Computed values

Formula & Theory & a-axis lattice constant [Å] & Lattice parameter c [Å] & observed \\
\hline
kesterite CZGeS & HSE06 & 5.356 & 10.556 & a = 5.342, c = 10.51 Å (X-ray diffraction) \\